First-principles data

- ordered SrZr$_{0.5}$Ti$_{0.5}$O$_{3}$ (Amm2, No. 38), initial space group Amm2: PBE mean atomic volume 14 Å3/atom
- IrNiGe$_{2}$ (Pmn2$_{1}$, No. 31): PBE mean atomic volume 15 Å3/atom
- PbSi$_{5}$C$_{5}$Sn (P3m1, No. 156), under biaxial strain of +0.8% in the (0001) plane: rev-vdW-DF2 mean atomic volume 14 Å3/atom
- aluminum (Cmcm, No. 63): EAM (force field) (remark: doubtful: it relaxed to a cell whose proportions differ from the given one's by over 8%) mean atomic volume 18 Å3/atom [experiment: Al (Fm-3m): volume = 16.41 Å³/atom (diffraction)]
- alpha-cesium chloride: PBEsol mean atomic volume 32 Å3/atom [experiment: volume = 34.84 Å³/atom (diffraction)]
- CuCo$_{2}$AlO$_{4}$ (C2/m, No. 12), under biaxial strain of +1.5% in the (001) plane: PBE mean atomic volume 10 Å3/atom
- ordered Cs$_{2}$Na$_{0.5}$Li$_{0.5}$SbCl$_{6}$ (I4/mmm, No. 139), uniaxial [001] strain of -3%: PET-OMat-S+D3(BJ) (machine-learned potential) mean atomic volume 30 Å3/atom
- zinc-blende indium antimonide: PBE mean atomic volume 37 Å3/atom [experiment: volume = 34.12 Å³/atom (diffraction)]